DFT results

Compound	Symmetry	Case	experiment	Functional	Remark	Result
(0 1 0) Ga2AlP2As surface	Imm2	3.9 Å thick film	-	DFT (PBEsol)	-	γ_surf 0.7 J/m2
(0 0 1) B20 nickel monosilicide surface	-	4.5 Å thick film	NiSi (Pnma): work function 4.84 eV	DFT (PBE)	-	electron work function 4.8 eV
ordered W0.5Mo0.5Te2	Cm	2D sheet, thickness of 3 layers	-	PET-OMat-S+D3(BJ) (machine-learned potential)	-	energy of cleavage 0.6 J/m2
NbSSe	-	Ta substituting for Nb in a sheet, under +1% of biaxial strain in its plane, 14.3% Ta	-	DFT (PBE)	doubtful	DOS within ~0.4 eV of E_F 0.689 states/eV per atom
(0 1 0) Al2GeSiO7 surface	Cm	3.9 Å thick film	-	HSE06@PBE	-	calculated electronic band gap 3.0 eV
(11-20) wurtzite aluminium nitride surface	P6_3mc	11.0 Å thick film	AlN (wurtzite, P63mc): electron affinity 1.9 eV (298 K)	DFT (PBE)	-	electron affinity 2.8 eV
In3NPAs	Cm	-	-	MACE-MPA-0+D3(BJ) (machine-learned potential)	-	minimum optical phonon frequency ω_min at the Γ point (imaginary modes negative) 58.90 1/cm
alpha-cristobalite SiO2	P41212	(100) surface, 5.1 Å film	bulk SiO2 (P42/mnm): optical gap 8.75 eV (single crystal, 290 K, optical absorption threshold)	PBE+D3(BJ)	-	calculated lowest direct band-gap energy E_dir 5.677 eV
ZnSiN2 (zinc silicon nitride)	R3m	(11-20) facet, 9.3 Å thick film	-	PBE+D3	-	ionization energy 5.4 eV
BaTi2As2O	P4/mmm	-	-	BLYP	-	DOS within ~0.4 eV of E_F 0.598 states/eV per atom
zirconium vanadium nitride (ZrVN2)	P-3m1	niobium incorporated on the zirconium sublattice, 1 in every 9, with -4.5% equibiaxial strain parallel to (0001) in the ordered crystal's frame	-	DFT (r2SCAN)	-	DOS within ~0.4 eV of E_F 0.501 states/eV per atom
ruthenium nickel silicide (RuNiSi)	P-62m	-	-	DFT (PBEsol)	-	atomic volume 12 A^3/atom
InScAl2O6	P21/c	-	-	DFT (PBE)	-	calculated electronic band gap 1.9 eV
intermetallic AgCuAl2	P4mm	lithium incorporated on the silver sublattice, x_Li = 25%	-	rSCAN	-	DOS within ~0.4 eV of E_F 0.320 states/eV per atom
InSbSeTe2	R3m	-	-	DFT (r2SCAN)	doubtful: the gap is so narrow that the bands may be crossed or inverted	calculated electronic band gap 0.1 eV
fluorite-type strontium dichloride	-	neutral hydrogen at an interstitial site, cell size N_atoms = 24	-	LAK	-	net spin magnetization integrated over the cell 1 μ_B; largest atomic spin magnetic moment 0.369 μ_B
WGe2 (tungsten digermanide)	I4/mmm	neutral tungsten-on-germanium antisite defect, W-rich case, periodic cell with 27 atoms	-	DFT-LDA	doubtful: it includes the strain energy of another functional's geometry	defect formation enthalpy ΔH_f 2.3 eV
ordered In0.5Ga0.5Se	R3m	2D sheet, number of layers: 1	-	DFT (PBEsol)	doubtful	electron affinity 4.5 eV
(0 0 1) delta-titanium(III) nitride surface	-	12.7 Å thick film	-	PET-OMat-S (machine-learned potential)	-	γ_surf 1.1 J/m2
3R-NbSe2	R3m	sheet, 1 layer	-	DFT (PBE)	doubtful: it includes the strain energy of another functional's geometry	ΔE_f -0.8 eV/atom
CdI2 (cadmium diiodide)	R3m	2D sheet, thickness of 3 layers	CdI2 (P63mc): smallest direct gap 3.8 eV (at an unstated temperature, by optical reflectivity, on a single crystal)	HSE06+D3(BJ)	-	calculated lowest direct band-gap energy E_dir 3.447 eV
(1 1 0) intermetallic NiFe surface	P4/nmm	5.3 Å thick film	-	DFT (PBE)	-	electron work function 4.6 eV
rhombohedral tetraaluminium tricarbide	-	-1.5% biaxial strain in the (0001) plane	unstrained Al4C3 (R-3m): band gap 3.0 eV (approximate value)	hybrid DFT (HSE06)	-	calculated widest band gap in the vicinity of the Fermi level 2.128 eV; calculated occupied-unoccupied gap 2.128 eV
AlSb (aluminium antimonide)	F-43m	(1 1 0) facet, 8.8 Å thick film	-	DFT (PBE)	-	γ_surf 0.5 J/m2
(11-20) ordered Cd0.25Zn0.75O surface	P3m1	6.7 Å thick film	-	DFT-LDA	-	ionization energy 6.3 eV
wurtzite InSb	P63mc	-	InSb (ZnS type, F-43m): band gap 0.17 eV (298 K)	DFT (r2SCAN)	doubtful: the gap is so narrow that the bands may be crossed or inverted	calculated electronic band gap 0.0 eV
niobium molybdenum sulfide (NbMoS4)	Cm	tellurium incorporated on the sulfur sublattice (site 3 of 4), 1 out of 24	-	PET-MAD-S 1.6 (machine-learned potential)	doubtful: it includes the strain energy of another functional's geometry	ΔE_sub 1.0 eV
LiFe6Si4	R-3m	-	-	DFT (PBEsol)	-	D_calc 5.937 g/cc; mean nearest-neighbour (NN) spacing 2.379 Å; a 4.847 Å; unit-cell parameter c 18.74 Å; mean bond length at the Si site for 6-fold coordination 2.398 Å
(10-10) B4 zinc monoxide surface	-	11.2 Å thick film	-	DFT (PBEsol)	-	γ_surf 1.0 J/m2
sinoite (disilicon dinitride oxide)	-	neutral silicon-site vacancy, cell size N_atoms = 30	-	RPBE	-	net spin magnetization integrated over the cell 4 μ_B; largest atomic spin magnetic moment 0.577 μ_B
CrB (chromium monoboride)	-	(001)-oriented film, thickness ~7 Å, V replacing the outermost Cr atoms	-	DFT-LDA	-	DOS within ~0.2 eV of E_F 0.831 states/eV per atom
PbSiGe2	R3m	neutral lead-site vacancy, cell size N_atoms = 28	-	MS2	-	DOS within ~0.4 eV of E_F 0.252 states/eV per atom